[HSE06] AgMn2InTe4 (I-42m), +1.5% biaxial strain in the (001) plane, other dimensions held: computed bandgap energy = 1.97 eV
[optB88-vdW] Sr4N2HI (R-3m, #166), in the unit cell of Ba4N2HI: computed bandgap energy = 1.51 eV
[HSE06] Mg2Cd2Hg2Te5S (C2, #5): computed bandgap energy = 1.35 eV
[r²SCAN+D3(BJ)+SOC] WRuAl (P3112, #151), in the unit cell of WCuAl: computed bandgap energy = 0.00 eV
[HSE06] antiperovskite Ca3SnO (Pm-3m, #221), -4.5% uniaxial deformation along [111]: computed bandgap energy = 0.33 eV
[DD-r²SCANH] SiSSe (Ima2, #46), at 4 gigapascals: computed bandgap energy = 3.34 eV
[HSE06] InGaAlP3 (C2221, #20), in the unit cell of InGaAlAs3: computed bandgap energy = 1.77 eV
[PBEsol] CrZnSn2O6 (R3, #146): computed bandgap energy = 0.00 eV
[PBE0-1/3] SnHg2Zn2Te5 (R3m): computed bandgap energy = 1.77 eV
[HSE12s] SrPtAl (P-62m, #189): computed bandgap energy = 0.00 eV
[PBEsol] ordered ZnSn0.5Si0.5N2 (I-4, #82), biaxially strained by -2% in the (001) plane: computed bandgap energy = 1.53 eV
[HSE06] Ra2ZnSeO6 (Fm-3m, #225): computed bandgap energy = 1.09 eV
[v2-sregTM] rutile VO2, biaxially strained by -0.75% in the (110) plane: computed bandgap energy = 0.00 eV [experiment: unstrained VO2 (monoclinic): band gap = 0.7 eV (semiconducting phase below 67 C)]
[HSE06+D3(BJ)] Pt5Se6Te4 (P3m1), +2.25% uniaxial strain along [11-20], other dimensions held: computed bandgap energy = 0.00 eV
[r²SCAN0] LiScS2 (P-3m1, #164): computed bandgap energy = 3.38 eV
[HSE06] TiV2Ga3 (Cmmm, #65), -2.4% uniaxial deformation along [010]: computed bandgap energy = 0.00 eV
[HSE06] Ba2NaIn (Immm, #71): computed bandgap energy = 0.00 eV
[LDA (VWN)] CaZnGe (P63/mmc, #194): computed bandgap energy = 0.00 eV
[TM] CoIn4 (Ccce), on the lattice of CoSn4: computed bandgap energy = 0.00 eV
[GW (G0W0 from r²SCAN)] Cd2ZnSe2Te (I-4m2, #119): computed bandgap energy = 1.49 eV
[MS-B86bl] Rh2CuAl (P4mm, #99): computed bandgap energy = 0.00 eV
[rMGGAC] GaPS2Se2 (P1, #1), in the unit cell of AlPS2Se2 (remark: doubtful: the run may have ended in a false, metastable or unconverged electronic or spin state): computed bandgap energy = 2.59 eV
[HSE06] MoFe2AlN (P4/mmm, #123) (remark: doubtful): computed bandgap energy = 0.00 eV
[DD-RSH-CAM] CuC2NH2I (P-1, #2): computed bandgap energy = 3.26 eV
[LDA] CdCaTe2 (P4/mmm): computed bandgap energy = 0.00 eV
[mBJ] ordered CaS0.5Se0.5 (R-3m, #166), -0.75% uniaxial deformation along [0001]: computed bandgap energy = 3.05 eV
[HSE06] PtPd3 (Pm-3m, #221), in the unit cell of PtNi3: computed bandgap energy = 0.00 eV
[PBEsol] ordered ScZn0.75Mg0.25 (R-3m, #166), in the unit cell of Sc4Zn3Al: computed bandgap energy = 0.00 eV
[HSE06] ordered Mg0.5Zn0.5O (P-6m2, #187), at 8 gigapascals: computed bandgap energy = 2.97 eV [experiment: Mg0.5Zn0.5O (alloy, P63mc): band gap = 4.5 eV (film)]
[r2SCAN] ScAl2N3 (P3m1, #156): computed bandgap energy = 3.36 eV
[optB86b-vdW] Ir2AgZn3 (Cmmm, #65): computed bandgap energy = 0.00 eV
[HSE06] Cs3TaTe2Po2 (Fmm2): computed bandgap energy = 2.15 eV